CaAuBi in F-43m | GGA-PBEsol | mean atomic volume 26.8 A^3/atom [experiment: volume 26.80 Å³/atom (diffraction)]
(11-20) NaLiCuF6 surface in P312, 5.0 Å film | GGA-PBEsol | net spin moment 0.11 μ_B/atom